formula	symmetry	theory	result	experiment
Cs2RbTaS2Se2	Fmm2	r2SCAN	mass density 4.104 g/cm3; mean NN distance 2.753 angstrom; lattice parameter a 10.85 angstrom; b 13.34 angstrom; c 8.441 angstrom; average distance from Rb to its 6 nearest neighbors 3.593 angstrom	-
Au6CeSr2Ge6	Fmmm, No. 69	PBEsol	mass density 10.36 g/cm3; mean NN distance 2.706 angstrom; lattice parameter a 6.329 angstrom; b 10.35 angstrom; c 18.92 angstrom; average distance from Ce to its 16 nearest neighbors 3.387 angstrom	-
Zn8AuCuHf2	Immm, No. 71	r2SCAN	mass density 10.30 g/cm3; mean NN distance 2.580 angstrom; lattice parameter a 4.267 angstrom; b 7.408 angstrom; c 11.64 angstrom; average distance from Au to its 14 nearest neighbors 2.870 angstrom	-
RhHfSi	Pnma, No. 62	r2SCAN	mass density 10.96 g/cm3; mean NN distance 2.542 angstrom; lattice parameter a 6.491 angstrom; b 3.899 angstrom; c 7.408 angstrom; average distance from Hf to its 11 nearest neighbors 2.885 angstrom	-
In4Au2Cu2AgPd3	P3m1, No. 156	r2SCAN	mass density 11.47 g/cm3; mean NN distance 2.713 angstrom; lattice parameter a 4.562 angstrom; c 11.30 angstrom; average distance from Cu to its 14 nearest neighbors 2.969 angstrom; average distance from Au to its 14 nearest neighbors 2.984 angstrom	-
magnesium selenide (MgSe)	P3121, No. 152	r2SCAN	mass density 4.206 g/cm3; mean NN distance 2.731 angstrom; average distance from Mg to its 4 nearest neighbors 2.732 angstrom	MgSe (cubic): density = 4.2 g/cm³
PtTeSe2S2	P1	rVV10	mass density 6.400 g/cm3; mean NN distance 2.557 angstrom; average distance from Se to its 2 nearest neighbors 2.653 angstrom; average distance from S to its 2 nearest neighbors 2.543 angstrom	-
Ta2NbV3Ge4	Amm2	r2SCAN	mass density 9.753 g/cm3; mean NN distance 2.539 angstrom; lattice parameter a 3.359 angstrom; b 9.478 angstrom; c 9.606 angstrom; average distance from Nb to its 6 nearest neighbors 2.669 angstrom	-
AlCuY	P-62m, No. 189	r2SCAN	mass density 5.223 g/cm3; mean NN distance 2.725 angstrom; lattice parameter a 7.155 angstrom; c 3.860 angstrom; average distance from Cu to its 9 nearest neighbors 2.807 angstrom	a = 7.033, c = 4.023 Å (Single-crystal X-ray diffraction)
Cu2Ag4AsPSe8	C2, No. 5	r2SCAN	mass density 5.650 g/cm3; mean NN distance 2.403 angstrom; lattice parameter a 8.420 angstrom; b 10.74 angstrom; c 8.429 angstrom; interaxial angle β in the conventional cell 90.11 degrees	-
Nb3TaZn2N8	R-3m, No. 166	PBEsol	mass density 7.113 g/cm3; mean NN distance 2.050 angstrom; lattice parameter a 6.143 angstrom; c 15.05 angstrom; average distance from Ta to its 6 nearest neighbors 2.085 angstrom; average distance from Nb to its 6 nearest neighbors 2.087 angstrom	-
ZnHgSTe	Cm, No. 8	HSE06	mass density 6.494 g/cm3; mean NN distance 2.525 angstrom; lattice parameter a 15.57 angstrom; b 4.265 angstrom; c 7.361 angstrom; interaxial angle β in the conventional cell 117.0 degrees	-
Zr8Ga4BC3	R-3m	r2SCAN	mass density 6.397 g/cm3; mean NN distance 2.476 angstrom; lattice parameter a 6.707 angstrom; c 21.10 angstrom; average distance from C to its 6 nearest neighbors 2.316 angstrom; average distance from B to its 6 nearest neighbors 2.348 angstrom	-
InNi2Zr2Sb	I-42d, No. 122	HSE06	mass density 7.877 g/cm3; mean NN distance 2.623 angstrom; lattice parameter a 6.088 angstrom; c 12.20 angstrom; average distance from Zr to its 4 nearest neighbors 2.639 angstrom	-
Ga2Mo3B2	Immm, No. 71	r2SCAN	mass density 8.538 g/cm3; mean NN distance 2.173 angstrom; lattice parameter a 3.295 angstrom; b 3.622 angstrom; c 14.63 angstrom; average distance from B to its 2 nearest neighbors 1.947 angstrom	-
InAlGa2TeSeS2	Cm, No. 8	rev-vdW-DF2	mass density 4.399 g/cm3; mean NN distance 2.494 angstrom; lattice parameter a 32.99 angstrom; b 3.865 angstrom; c 6.665 angstrom; interaxial angle β in the conventional cell 101.3 degrees	-
Na2KCs3P3H3	R3, No. 146	HSE06	mass density 2.737 g/cm3; mean NN distance 2.286 angstrom; lattice parameter a 9.093 angstrom; c 14.74 angstrom; average distance from Na to its 6 nearest neighbors 3.144 angstrom; average distance from K to its 6 nearest neighbors 3.219 angstrom	-
BiLi6Sb	C2/m, No. 12	PBEsol	mass density 3.888 g/cm3; mean NN distance 2.703 angstrom; lattice parameter a 18.55 angstrom; b 4.692 angstrom; c 8.127 angstrom; interaxial angle β in the conventional cell 116.0 degrees	-
CdZn3Ca8Si4	Pm-3m, No. 221	r2SCAN	mass density 3.225 g/cm3; mean NN distance 3.125 angstrom; lattice parameter a 7.254 angstrom; average distance from Zn to its 8 nearest neighbors 3.130 angstrom; average distance from Cd to its 8 nearest neighbors 3.175 angstrom	-
Au4C6Se3S3	P1, No. 1	PBEsol	mass density 6.802 g/cm3; mean NN distance 1.814 angstrom; lattice parameter a 4.414 angstrom; b 8.469 angstrom; c 9.000 angstrom; average nearest-neighbor distance for sulfur atoms 1.775 angstrom	-
Bi2Au2AgK2Fr	C2/m, No. 12	HSE06	mass density 7.254 g/cm3; mean NN distance 3.151 angstrom; lattice parameter a 11.05 angstrom; b 6.599 angstrom; c 8.430 angstrom; interaxial angle β in the conventional cell 114.6 degrees	-
GaInSeS	Ima2, No. 46	r2SCAN	mass density 4.947 g/cm3; mean NN distance 2.533 angstrom; lattice parameter a 6.199 angstrom; b 8.006 angstrom; c 7.997 angstrom; average distance from Se to its 2 nearest neighbors 2.436 angstrom	-
WMoTi4P4	P4/m, No. 83	r2SCAN	mass density 7.017 g/cm3; mean NN distance 2.483 angstrom; lattice parameter a 6.398 angstrom; c 3.440 angstrom; average distance from W to its 4 nearest neighbors 2.475 angstrom; average distance from Mo to its 4 nearest neighbors 2.469 angstrom	-
Mo4Zr4SiGe3	Pm, No. 6	r2SCAN	mass density 7.951 g/cm3; mean NN distance 2.631 angstrom; lattice parameter a 7.025 angstrom; b 3.557 angstrom; c 8.314 angstrom; interaxial angle β in the conventional cell 90.26 degrees	-